| crystal | symmetry | system | theory | remark | result | measured |
|---|---|---|---|---|---|---|
| monoclinic AsGa$_{6}$P$_{5}$ | Cm, No. 8 | Sn replacing Ga (site 5 of 6), 1 in 18 | PBE | - | cell parameter a 13.28 Å; cell length b 3.926 Å; unit-cell edge length c 11.17 Å; ⟨d⟩ from the doped site to its 4 NNs 2.603 Å; per-atom volume change ΔV/V$_{0}$ 1.343 % | - |
| monoclinic C$_{3}$GePbSi$_{2}$Sn | Cm, No. 8 | - | PET-OMAD-S (machine-learned potential) | - | average volume per atom 15.8 Å³ per atom | - |
| tetragonal BrIKRb | P4/mmm, No. 123 | neutral Br vacancy defect, 32-atom cell | PBE | doubtful: the moment doesn't fit the electron count, so bands are partly filled on this k-mesh | net spin magnetization integrated over the cell 0.790 μB; largest atomic spin magnetic moment 0.012 μB | - |
| β-copper aluminum oxide | - | (100) facet, 10.4 Å film | PBEsol | - | average distance from each atom to its closest neighbor 1.771 Å; geometric slab thickness excluding atomic radii 9.467 Å; minimum atomic pair distance r$_{min}$ 1.692 Å | - |
| monoclinic Sc$_{4}$SeTe$_{5}$ | Cm, No. 8 | sheet, 1 layer | LDA | - | electron affinity 5.24 eV | - |
| monoclinic MoO$_{8}$V$_{2}$ | Cm, No. 8 | sheet, 1 layer | rVV10 | - | electron band mass 0.99 m_e | - |
| InBr | Cmcm | - | PET-MAD-S 1.6 (machine-learned potential) | - | average volume per atom 32.5 Å³ per atom | volume 32.67 Å³/atom (diffraction) |
| β-germanium nitride | P6$_{3}$/m, No. 176 | (0001) facet, 6.2 Å film | PBE+D3(BJ) | - | calculated E$_{g}$ 1.25 eV | - |
| triclinic Bi$_{2}$Sb$_{2}$Se$_{3}$Te$_{3}$ | P-1, No. 2 | neutral antisite Bi on the Te sublattice (3-fold site), 30-atom cell, from the pure elements | PBE+D3(BJ) | - | energy of formation 0.60 eV | - |
| orthorhombic Al$_{2}$As$_{3}$Ga$_{2}$Sb | Fmm2, No. 42 | - | PBE | - | volumetric mass density 4.454 g cm⁻³; average distance from each atom to its closest neighbor 2.510 Å; cell parameter a 8.292 Å; cell length b 8.300 Å; unit-cell edge length c 11.70 Å; average distance d$_{avg}$ from Sb to the 4 nearest atoms 2.650 Å | - |
| monoclinic Ge$_{3}$N$_{8}$Si$_{2}$Sn | Pm, No. 6 | - | PBEsol | - | volumetric mass density 4.838 g cm⁻³; average distance from each atom to its closest neighbor 1.798 Å; cell parameter a 8.026 Å; cell length b 3.077 Å; unit-cell edge length c 8.060 Å; β (conventional cell) 119.5 degrees | - |
| WS$_{2}$ (tungsten disulfide) | - | sheet | HSEsol | - | calculated E$_{g}$ 2.48 eV | - |
| hexagonal FeS$_{4}$Ta | P-6m2, No. 187 | neutral Fe vacancy defect, 24-atom cell | PBE+D3(BJ) | - | density of states N(E) averaged over approximately E$_{F}$ ± 0.4 eV 0.477 states/eV per atom; net spin magnetization integrated over the cell 0.001 μB; largest atomic spin magnetic moment 0.000 μB | - |
| monoclinic Mg$_{3}$O$_{12}$Si$_{4}$Zn | C2, No. 5 | - | PBEsol | - | volumetric mass density 3.359 g cm⁻³; average distance from each atom to its closest neighbor 1.705 Å; cell parameter a 10.07 Å; cell length b 8.822 Å; unit-cell edge length c 5.335 Å; β (conventional cell) 112.7 degrees | - |
| hexagonal Cl$_{6}$CsMg$_{2}$Rb | P-6m2, No. 187 | - | PBEsol | - | electron band mass 0.38 m_e | - |
| LaFe4P12 | Im-3 | neutral Fe vacancy, 34-atom cell | PBE | - | average outward movement of the atoms coordinating the defect site 0.036 Å; max. displacement of host atoms 0.043 Å | - |
| orthorhombic Co$_{3}$Fe$_{2}$Ni$_{3}$ | Pmmm, No. 47 | Pt replacing Co (next to 2 Co, 4 Fe and 6 Ni), 16.7% Pt | PBE | doubtful: the average over energy may be far from the value at the Fermi level itself, and can even change the other way | density of states N(E) averaged over approximately E$_{F}$ ± 0.4 eV 0.856 states/eV per atom | - |
| orthorhombic K$_{3}$Nb$_{2}$O$_{9}$Ta | Amm2, No. 38 | neutral interstitial H, 30-atom cell, from the pure elements | PBEsol | - | energy of formation 0.44 eV | - |
| MnP-type platinum silicide | - | (100) facet, 11.1 Å film | PBEsol | - | calculated E$_{g}$ 0.00 eV | bulk PtSi (B31, Pnma): band gap 0 eV (a metal, no gap) |
| trigonal AlAs$_{4}$Ga$_{7}$Sb$_{4}$ | P3m1, No. 156 | - | PET-MAD-S 1.6 (machine-learned potential) | - | elastic constant C$_{44}$ 28.94 GPa; max. Γ phonon freq. (computed cell) 356.0 cm-1; enthalpy of mixing ΔH$_{mix}$ from the P3m1 end members Ga$_{2}$AsSb and Al$_{2}$AsSb 7.615 meV atom⁻¹; Hill-averaged Poisson ratio 0.247; Vickers hardness H$_{V}$ from an empirical formula 5.149 GPa; v$_{L}$ (polycrystal) 4.413 km s⁻¹ | - |
| α-AgGaO2 | R-3m | (11-20) surface, 9.0 Å film | LDA | - | electron affinity 5.03 eV | - |
| rhombohedral Rb$_{2}$O (rubidium oxide) | R-3m, No. 166 | (11-20) facet, 10.7 Å film | PBE | - | electron affinity 1.88 eV | - |
| monoclinic AlIn$_{2}$O$_{6}$Sc | Cm, No. 8 | - | r²SCAN | - | average distance d$_{avg}$ from Al to the 4 nearest atoms 1.921 Å; average distance d$_{avg}$ from In to the 4 nearest atoms 2.102 Å | - |
| Ti2CN | R-3m | - | PBE | - | average volume per atom 9.9 Å³ per atom | - |